Measurements on MnTe (P63/mmc) find a volume of 25.25 Å³/atom (diffraction). Calculations on alpha-manganese telluride with PET-OMat-S (machine-learned potential) (remark: not the ground state) yield a V/N of 23.3 Å³ per atom.
With DFT (PBE), we obtain for Li2OsFeN6 in R-3 (at 4 GPa) a calculated energy band gap of 0.00 eV.
Calculations on WTiMo₂Te₈ in Pmm2, No. 25 (-1.5% uniaxial strain along [100]) with optB88-vdW yield a D(E) averaged from about 0.4 eV below to about 0.4 eV above E_F of 0.434 states/eV per atom.
With DFT (PBEsol), we obtain for SnSi₁₁ in P4̄m2, No. 115 an E_f of 0.05 eV atom⁻¹.